DFT results

Formula & Symmetry & Case & measured & Functional & Remark & Result \\
\hline
Li$_2$ZrF$_6$(10-11) & P-31m & slab thickness = 12.6 Å & - & HSE & - & calculated band gap 8.7 eV \\
VW$_3$B$_8$ & P6/mmm & - & - & r²SCAN-L & doubtful: it includes the strain energy of another functional's geometry & formation energy -0.2 eV/atom \\
Y$_5$Zn$_2$Bi & I4/mcm & neutral $\mathrm{Zn_{Y}}$ defect (14-fold site), 32 atoms/cell & - & r²SCAN & - & mean outward shift of the defect site's first shell of neighbours -0.042 Å; largest shift of a host atom 0.124 Å \\
Hf$_3$Zr$_2$CN$_4$ & I4/mmm & $\mathrm{Bi_{Zr}}$ defect, 1/10 substitution & - & optPBE-vdW & doubtful & density of states within about 0.4 eV of the Fermi level 0.269 states/eV per atom \\
Hf2CSe & P63/mmc & (11-20) surface, 6.8 Å film & - & HSEsol & - & calculated band gap 0.0 eV \\
ordered V$_2$Al$_{0.75}$Ga$_{0.25}$ & Immm & - & - & PET-MAD-S 1.6 (machine-learned potential) & - & transverse speed of sound in a polycrystal 3.502 km/s; elastic Debye temperature 483.7 K \\
Ti2TaMo6 & C2/m & - & - & r²SCAN & - & volume 16 Å³/atom \\
NaBa3Ta2O9 & P-3m1 & F substituting for O (next to 2 Ta), 1 in 18 & - & SevenNet-l3i5 (machine-learned potential) & - & substitution energy -3.3 eV \\
CuAl2O4 & Fd-3m & Sc substituting for Cu, 1 in 4 & - & GGA-PBEsol & - & density of states within about 0.4 eV of the Fermi level 0.382 states/eV per atom; spin polarisation near the Fermi level -69.23 %; net spin moment of the cell 2 μB; largest spin moment on one atom 0.499 μB \\
Ag$_2$HgSnS$_3$Te(010) & Cm & slab thickness = 8.2 Å & - & r²SCAN & - & ionization potential 6.1 eV \\
beta-Si$_3$N$_4$ & P6$_3$/m & $\mathrm{Pd_{Si}}$ defect, 1/18 substitution & - & LDA & doubtful: it includes the strain energy of another functional's geometry & substitution energy 8.9 eV \\
CaAgGe$_2$ & - & (010) slab, around 8 Å in thickness, indices relative to the ordered structure's axes, outermost Ag exchanged for Cd & - & r²SCAN & doubtful: the k-mesh, or the interpolation on it, may be too coarse & work function 4.0 eV \\
MgHf$_2$In$_3$(110) & P4/mmm & slab thickness = 6.6 Å & - & r²SCAN & - & surface energy 1.2 J/m2 \\
CoCu(10-11) & R-3m & slab thickness = 4.3 Å & - & HSE & doubtful: the run may have ended in a false, metastable or unconverged electronic or spin state & magnetic moment 1.0 μB/atom \\
YAu$_2$In & - & (110) slab, with a thickness of about 7 Å & - & HSE & - & density of states within about 0.2 eV of the Fermi level 0.378 states/eV per atom \\
Mg$_8$Au$_3$Bi$_2$(010) & Cmmm & slab thickness = 14.6 Å & - & GGA-PBEsol & - & calculated band gap 0.0 eV \\
MgZn$_5$O$_6$ & C2/m & neutral $\mathrm{Mg_{Zn}}$ defect (site 1 of 3), 36 atoms/cell & - & HSEsol & - & calculated widest gap near the Fermi level 3.173 eV; calculated gap between filled and empty levels 3.173 eV \\
InGa$_7$PSb$_7$ & Cm & $\mathrm{Sn_{Ga}}$ defect (site 6 of 7), 1/14 substitution & - & LDA & - & calculated gap between filled and empty levels 0.000 eV \\
Sc$_2$AgAl$_2$ & P4/mbm & neutral $\mathrm{Al_{i}}$ defect, 30-atom supercell, referenced to the pure elements & - & r²SCAN & - & formation energy -0.3 eV \\
YIrZn & Cmcm & $\mathrm{Co_{Ir}}$ defect, 1/12 substitution & - & r²SCAN+rVV10 & - & density of states within about 0.4 eV of the Fermi level 0.482 states/eV per atom \\
BaH$_2$Cu$_3$V$_2$O$_{10}$ & C2/m & $\mathrm{S_{O}}$ defect (site 1 of 4), 1/20 substitution & - & r²SCAN0 & not the ground state; doubtful & calculated widest gap near the Fermi level 3.702 eV; calculated gap between filled and empty levels 3.702 eV; net spin moment of the cell 2 μB; largest spin moment on one atom 0.816 μB \\
RbCa$_2$Cl$_5$ & Immm & - & - & HSE12 & - & calculated band gap 6.6 eV \\
NbAu$_2$(001) & Cmcm & slab thickness = 12.0 Å & - & LDA & - & calculated band gap 0.0 eV \\
PtNi2Cu3 & Cm & (010) surface, 6.5 Å film & - & r²SCAN & doubtful & surface energy 2.0 J/m2 \\
SrMgIn3 & I-4m2 & (100) surface, 9.3 Å film & - & HSE & doubtful: it includes the strain energy of another functional's geometry & surface energy 0.7 J/m2 \\
Hf$_2$MoSi$_2$(100) & P4/mbm & slab thickness = 6.6 Å & - & r²SCAN & - & mean distance to the nearest neighbour 2.558 Å; distance between the film's outermost nuclei 5.267 Å; shortest distance between two atoms 2.443 Å \\
B8 MgTe(11-20) & - & slab thickness = 10.5 Å & bulk MgTe (F-43m): band gap 3.5 eV (quoted in the Experimental column of Table 1) & TASK & - & calculated band gap 2.9 eV \\
PdAg2GaF6 & P-1 & (110) surface, 9.7 Å film & - & GGA-PBEsol & doubtful: the cells may differ in a second way, such as a distortion that only some of them made, so their differences needn't come from the stated change & work function 6.2 eV \\
MnRh2Al & Fm-3m & (110) surface, 4.2 Å film & - & HISS & - & work function 4.6 eV \\
La3Pd3Ge & - & (010) film, about 9 Å thick (on the ordered crystal's own axes), with Y for the outermost La & - & r²SCAN & - & density of states within about 0.2 eV of the Fermi level 0.668 states/eV per atom \\
LaTlSeTe & R3m & - & - & PET-MAD-S 1.6 (machine-learned potential) & - & elastic constant C44 16.27 GPa; Poisson's ratio (Hill average) 0.260; longitudinal speed of sound in a polycrystal 2.755 km/s; transverse speed of sound in a polycrystal 1.569 km/s; elastic Debye temperature 157.9 K \\
RhB(10-10) & P6$_3$/mmc & slab thickness = 11.6 Å & - & r²SCAN & - & work function 4.4 eV \\